Q: What does PET-OMat-S (machine-learned potential) give for InGa3P2As2 in P-4m2, no. 115?
A: The heat of formation is -0.32 eV/atom.

Q: What does hybrid DFT (HSE06) give for SrPtSnSiGe in P4mm, no. 99 (2/2 SL)?
A: The heat of formation is -0.65 eV/atom.

Task: estimate the RPA@r²SCAN result for C11b Cr2Al in I4/mmm.
Answer: heat of formation -0.13 eV/atom
As measured, it has a formation enthalpy of -32.7 kJ/mol (C11).

Task: estimate the DFT-PBEsol result for IrGe in Pnma.
Answer: heat of formation -0.34 eV/atom
In experiments on IrGe (Pnma), the formation enthalpy is -66.21 kJ/mol (direct synthesis calorimetry).